At the SevenNet-0+D3(BJ) (machine-learned potential) level, ScTaO4 (space group P21) shows a bulk modulus of 179 GPa.
At the PBEsol level, PtNi (space group P-3m1, #164) shows a density of states within about 0.2 eV of the Fermi level of 1.893 states/eV per atom, a mean Fermi velocity of 2.309 10⁵ m/s, a spin polarisation near the Fermi level of -72.09 %, a largest spin moment on one atom of 0.801 μB, a Drude plasma energy (mean over directions) of 6.439 eV and a Drude plasma energy (in the basal plane) of 6.745 eV. Experimentally, Ni0.5Pt0.5 (alloy, Fm-3m) has an ordered moment of 0.28 μB (for Ni, magnetic diffuse neutron scattering).
According to PBE, Cd3Ga2SnO8 (space group Cm, #8) ((100) biaxial strain, ε = +2%) has a lattice constant a of 18.04 Å, a lattice constant b of 3.468 Å, a lattice constant c of 6.166 Å, a density of 6.278 g/cm³, a mean distance to the nearest neighbour of 2.055 Å and a shortest distance from Cd to its first shell of neighbours of 2.173 Å.
At the PBE+U level, Li6V7O14 (space group P-1, #2) shows a net magnetic moment of 0.0 μB per atom.
At the MS2 level, wurtzite GaP (space group P63mc) (+1% uniaxial strain along [11-20]) (remark: without LO-TO splitting) shows a highest zone-center phonon frequency of 380 cm⁻¹. As measured, unstrained GaP (zincblende, F-43m) has a highest zone-centre phonon of 365 cm⁻¹ (quoted experimental phonon frequency).
According to PET-OMat-S (machine-learned potential), Ni5Zn2Al3 (space group P4/mmm) has a volume of 12 Å³ per atom.
At the PBE+U level, Ca2EuNi6Zn9 (space group P6/mmm) shows a net magnetic moment of 0.4 μB per atom.
According to PBE, a 2D slab of ordered W0.5Mo0.5S2 has an electron affinity of 4.0 eV.